First-principles data

HfSnTe2Se2 (C2), +1.5% uniaxial strain along [100] by PW91 → strain energy 0.145 meV atom⁻¹, σ (uniaxial, tension positive) 0.134 GPa
beta-MoGe2 (I4/mmm), -0.5% biaxial strain in the (001) plane by GGA-PBE → V/N 16 Å^3/atom; vs observed: unstrained MoGe2 (Pnma): volume 15.65 Å³/atom (diffraction)
BaPbZr2O6 (No. 123), (001) plane strained biaxially by -1% by HSE06@PBE → calculated smallest valence-to-conduction band gap at the same k-point 4.863 eV
KTlCl2 (No. 164) by LDA → hole eff. mass (directional harmonic avg.) 0.985 m_0, Hill shear modulus 8.71 GPa, Hill-averaged Young's modulus 23.51 GPa, C11 30.32 GPa, C12 21.91 GPa
TlGaBi2 (No. 115), using the InGaBi2 cell parameters by GGA-PBEsol → average band velocity magnitude at EF 6.493 10⁵ m/s
GeSi5 (No. 156), (0001) plane strained biaxially by +1.5% by GFN1-xTB (tight binding) (remark: without LO-TO splitting) → highest-frequency Γ mode without LO–TO splitting 422 1/cm
PbSi4C5 (No. 160) by GFN1-xTB (tight binding) (remark: without LO-TO splitting) → highest-frequency Γ mode without LO–TO splitting 866 1/cm
SnGe (No. 53), (001) plane strained biaxially by +0.5% by rSCAN → V/N 29 Å^3/atom